First-principles data

crystal; space group; theory; atomic volume [Å³/atom]; measured
Ca38Mn7Bi15N15; #123; DFT-PBEsol; 21.5; -
Na2Ba12Ni7O27; P321; DFT (r2SCAN); 14.4; -
Ba8Sc2Cr4Hf5V2As2O20; P4/mmm; DFT-PBEsol; 15.1; -
Sc5Co4Pd6Al4Sb; #82; DFT (r2SCAN); 15.5; -
Zr4PtSi4; P21/c; DFT (r2SCAN); 17.6; -
CaNi5N4; #123; DFT (r2SCAN); 11.7; -
MgGaAt5; #12; r2SCAN+rVV10; 40.1; -
Mg2ZrCr; #129; DFT (r2SCAN); 20.2; -
LaYMo2N6; #1; DFT (r2SCAN); 16.5; -
Ni3IrO5; Cmcm; r2SCAN+U; 10.5; -
SrGa2Sn3; Pnma; DFT (r2SCAN); 28.7; -
Ga2TeSe2; #109; r2SCAN+rVV10; 28.3; volume 28.26 Å³/atom (diffraction)
Ag4NiTe4; #14; r2SCAN+rVV10; 22.9; -
VCrGe2; #225; DFT (r2SCAN); 15.3; -
NaNbO3 (sodium metaniobate); #87; DFT (r2SCAN); 15.8; NaNbO3 (Pbcm): volume 11.88 Å³/atom (diffraction)
CaNi2P4; #70; DFT (r2SCAN); 16.1; -
PbTiO3 (lead(II) titanate); #148; r2SCAN+rVV10; 17.2; PbTiO3 (P4mm): volume 12.68 Å³/atom (298 K, diffraction)
NbFe2C2; #2; r2SCAN+rVV10; 10.5; -
CeReRuB6; Imm2; DFT (r2SCAN); 10.1; -
NbRuS4; #2; r2SCAN+rVV10; 17.2; -
NiSn2Te3; P3; r2SCAN+rVV10; 27.7; -
MnFe6(PO4)8; P1; r2SCAN+U; 11.6; -
MnTiTe2; #164; DFT (r2SCAN); 24.1; -
NaInSnO4; Pnma; hybrid DFT (HSE06); 12.4; -